Simulation summary

Formula & Space group & Case & Functional & Remark & Result & lab value \\
\hline
Zr4RuRh3 & Amm2 & - & r2SCAN & - & volume 18 Å3/atom & - \\
MoNi3Cu2Pd2 & Pmm2 & 1 + 1 superlattice & PBEsol & - & formation energy 0.1 eV per atom & - \\
CMo2 & P-3m1, #164 & - & r2SCAN & - & volume 13 Å3/atom & - \\
M-type lutetium tantalate & C2/c, #15 & - & r2SCAN & - & volume 12 Å3/atom & LuTaO4 (P2/c): volume 11.92 Å³/atom (diffraction) \\
MgAgAs & P4/nmm & - & HSE06 & - & formation energy -0.4 eV per atom & - \\
Cl5K2Ti & P4/mmm, #123 & - & MACE-MPA-0 (machine-learned potential) & - & volume 30 Å3/atom & - \\
IrMgVZn & F-43m, #216 & - & LDA & - & bulk modulus B 179 GPa & - \\
BaBi2Cd2H2Sr & P4mm, #99 & 1/1 superlattice & mTASK & doubtful & imaginary refractive index (589 nm) 0.103 & - \\